Fe5Si3 (P63/mcm): theory against experiment

Band gap. Calculations give 0.00 eV with LDA, 0.00 eV with PBEsol, 0.00 eV with RPBE, 0.00 eV with vdW-DF-C09, 0.00 eV with PBE, 0.00 eV with r2SCAN, 0.00 eV with PW91 and 0.00 eV with r2SCAN+rVV10. Measurements give 0 eV (metallic, no gap).

Young's modulus. Calculations give 199 GPa with r2SCAN. In the lab it is 225 GPa (polycrystal, 273 K, flexural resonance).

Lattice constant c. Calculations give 4.678 Å with PBE, 4.661 Å with r2SCAN and 4.621 Å with PBEsol. Experiment gives 4.74 Å (hexagonal P6_3/mcm, powder, 298 K, synchrotron x-ray diffraction).

Lattice constant a. Calculations give 6.707 Å with r2SCAN, 6.612 Å with PBEsol and 6.7 Å with PBE. Measurements give 6.73 Å (D8_8).

Debye temperature. Calculations give 514 K with r2SCAN. Experiment gives 423 K (calorimetric) and 418 K.

Density. Calculations give 6.639 g/cm³ with PBE, 6.66 g/cm³ with r2SCAN+rVV10, 6.886 g/cm³ with PBEsol and 6.61 g/cm³ with r2SCAN. Experiment gives 6.46 g/cm³ (Mn5Si3 type) and 6.474 g/cm³ (X-ray).

Net moment. Calculations give 0 μB/atom with r2SCAN, 1.032 μB/atom with RPBE, 0 μB/atom with r2SCAN+rVV10, 0.904 μB/atom with PW91, 0.921 μB/atom with vdW-DF-C09, 0.862 μB/atom with LDA, 0.947 μB/atom with PBE and 0.891 μB/atom with PBEsol. Experiment gives 0.606 μB (saturation moment per atom, D8_8 (Mn5Si3 type), 0 K).